Calculated properties

CdZrHfC [Amm2], shear strain of +1.12% between the [100] and [010] directions by DFT-PBEsol -> calculated E_g 0.00 eV
TiZr2S2Se4 [P-3m1] by rev-vdW-DF2 -> formation enthalpy -1.36 eV per atom
AlTi3 [P63/mmc], biaxially strained by -0.5% in the (11-20) plane by DFT-r2SCAN -> mean atomic volume 16.5 A^3/atom [measured: unstrained AlTi3 (P63/mmc): volume = 16.72 Å³/atom (300 K, diffraction)]
Zn5Hg2S4Se3 [R3m] by DFT-PBEsol -> formation enthalpy -0.54 eV per atom
InCuCoSb [P2/m] by SevenNet-0 (machine-learned potential) -> formation enthalpy 0.02 eV per atom
Pd4SnSb [P4mm] by DFT-PBEsol (remark: doubtful: the cell is unstable against strain in DFT) -> c11 163.8 GPa, c12 139.7 GPa, c13 122.5 GPa, c33 239.7 GPa, c44 -92.40 GPa
WO3 [Pbcn], biaxially strained by -2% in the (001) plane by SevenNet-0 (machine-learned potential) -> mean atomic volume 14.0 A^3/atom [measured: unstrained WO3 (P21/c): volume = 13.24 Å³/atom (diffraction)]
SnPb2S3 [Immm], starting from the Immm structure by DFT-PBEsol -> mean atomic volume 25.0 A^3/atom
In2PdMg5 [I4/mmm] by DFT (LDA) (remark: doubtful) -> mean density of states in a window of roughly ±0.2 eV centred on E_F 0.334 states/eV per atom
Mo5NbTiTa [I4mm] by DFT-r2SCAN -> a 4.501 Å, lattice constant c 12.73 Å, ρ 10.32 g/cm3, average nearest-neighbor distance 2.741 Å
Bi-IV by HSEsol+SOC -> mean density of states in a window of roughly ±0.2 eV centred on E_F 0.485 states/eV per atom
Al4Fe5Si [P4/mmm] by rev-vdW-DF2 -> calculated E_g 0.00 eV
ZnCo3Mn5Nb3 [P3m1], +1.5% uniaxial deformation along [0001], cell otherwise fixed by DFT-r2SCAN (remark: doubtful) -> net magnetization 0.20 Bohr magnetons per atom
NbGe2O6 [P-31m] by DFT-PBEsol (remark: doubtful: a missing or small moment may come from starting with too little spin, or none) -> formation enthalpy -2.02 eV per atom
CoZrTiSi2 [C2/m] by PET-OMat-S (machine-learned potential) -> Hill-averaged shear modulus G_H 90.84 GPa, VRH Young's modulus 228.4 GPa, Poisson's ratio ν_H in the Hill approximation 0.257, v_L (polycrystal) 7.012 km/s, speed of sound (shear waves, polycrystal) 4.010 km/s, Θ_D (elastic) 538.5 K
VTi2Te4 [P-1], biaxially strained by +2.4% in the (001) plane by DFT-PBEsol -> a 3.789 Å, unit cell dimension b 6.966 Å, lattice constant c 7.263 Å, ρ 6.717 g/cm3, average nearest-neighbor distance 2.716 Å, shortest bond length from Ti to its first coordination sphere 2.698 Å